At the HSE06 level, spinel-type lithium molybdate shows a volume of 11 Å³/atom. In the lab, Li2MoO4 (R-3) shows a volume of 13.49 Å³/atom (150 K, diffraction).
According to r2SCAN, V2GaS4 [Fd-3m] (remark: not the ground state) has a volume of 18 Å³/atom.
According to BLYP, GaCo<sub>3</sub>C [Pm-3m] has a volume of 11 Å³/atom.
At the MACE-MPA-0 (machine-learned potential) level, Hg<sub>3</sub>Cd<sub>3</sub>Zn<sub>2</sub>Se<sub>2</sub>Te<sub>6</sub> [P1] shows a volume of 33 Å³/atom.
According to r2SCAN, Y2InGaAl3As7 [Cm] has a volume of 26 Å³/atom.
At the SevenNet-0 (machine-learned potential) level, AuNi<sub>6</sub>Pt [P4/mmm] (ε<sub>biax</sub> = -0.75% in the (001) plane) shows a volume of 12 Å³/atom.
At the HSE06 level, HgRbCsTe [P4<sub>2</sub>22] shows a volume of 44 Å³/atom.
According to HSE06, SbSc<sub>3</sub>S<sub>4</sub>Te<sub>2</sub> [Cm] has a volume of 34 Å³/atom.
At the PBEsol level, Pb<sub>2</sub>SiGe<sub>2</sub> [Cm] (-2% strain applied along the [100] axis) shows a volume of 28 Å³/atom.
According to BLYP, LaRbCs<sub>2</sub>F<sub>6</sub> [Fm-3m] has a volume of 25 Å³/atom.
At the Stillinger-Weber (force field) level, Cd<sub>7</sub>STe<sub>6</sub> [R3m] shows a volume of 33 Å³/atom.
At the rev-vdW-DF2 level, CuAs2O4 [P42/mbc] (-0.75% biaxial strain in the (110) plane) shows a volume of 15 Å³/atom. Experimentally, unstrained CuAs2O4 (P42/mbc) has a volume of 14.65 Å³/atom (diffraction).
According to PET-OMat-S (machine-learned potential), CdSnSb2 [Fdd2] has a volume of 36 Å³/atom.
According to r2SCAN+D3(BJ), HfGeSeTe<sub>3</sub> [Cmc2<sub>1</sub>] (under an applied pressure of 4 GPa) has a volume of 26 Å³/atom.
At the HISS level, Mo<sub>4</sub>N<sub>3</sub> [C2/m] shows a volume of 11 Å³/atom.
According to r2SCAN, WNi7 [P-6m2] (-3% uniaxial strain along [1-100]) has a volume of 11 Å³/atom.
According to r2SCAN+D3(BJ), HfTi<sub>2</sub>S<sub>4</sub>Se<sub>2</sub> [Cm] (under an applied pressure of 2 GPa) has a volume of 20 Å³/atom.
According to EAM (force field), Ni<sub>2</sub>CoTa [Pmmn] has a volume of 12 Å³/atom.
At the PBEsol level, neptunium trihydride (NpH<sub>3</sub>) [P-3m1] (ε<sub>biax</sub> = +1.2% in the (0001) plane) shows a volume of 9 Å³/atom.
At the r2SCAN level, SnLa<sub>4</sub>AsTe<sub>2</sub> [P2/m] shows a volume of 34 Å³/atom.
According to r2SCAN, NiRhMo<sub>2</sub> [Pmmn] (ε<sub>biax</sub> = +1.5% in the (001) plane) has a volume of 14 Å³/atom.
According to SevenNet-l3i5+D3(BJ) (machine-learned potential), Ag5PO4F2 [Amm2] (+3% uniaxial strain along [100]) has a volume of 14 Å³/atom.
At the HSE06 level, Ca4BiSe2Cl [I4/mmm] shows a volume of 28 Å³/atom.
At the MACE-MPA-0 (machine-learned potential) level, SnMgCSe [Amm2] shows a volume of 21 Å³/atom.
According to PBEsol, iron monoaluminide (FeAl) [R-3m] (remark: not the ground state) has a volume of 13 Å³/atom. Experimentally, FeAl (Pm-3m) has a volume of 12.32 Å³/atom (diffraction).
At the r2SCAN level, barium hexaboride (BaB<sub>6</sub>) [Pm-3m] shows a volume of 11 Å³/atom. In the lab, it shows a volume of 11.11 Å³/atom (diffraction).
According to r2SCAN, calcium tungstate (CaWO<sub>4</sub>) [R-3m] has a volume of 11 Å³/atom. When CaWO4 (I41/a) is measured, the volume is 13.03 Å³/atom (diffraction).
At the r2SCAN level, CuZr<sub>2</sub>AsP [P3m1] (under an applied pressure of 10 GPa) shows a volume of 16 Å³/atom.
At the PBEsol level, Au2AgPd7Sn2 [Cm] shows a volume of 16 Å³/atom.
According to LDA, C18Br6 [Fdd2] (at 4.5 GPa) has a volume of 15 Å³/atom. Experimentally, C18Br6 (Fdd2) at ambient pressure has a volume of 19.28 Å³/atom (150 K, diffraction).
At the PET-OMAD-S (machine-learned potential) level, CuCaAs [P-6m2] shows a volume of 20 Å³/atom.
According to HSE06+D3(BJ), C<sub>3</sub>H<sub>3</sub>N<sub>3</sub>S<sub>3</sub> [P-1] has a volume of 13 Å³/atom. In the lab, it shows a volume of 13.54 Å³/atom (173 K, diffraction).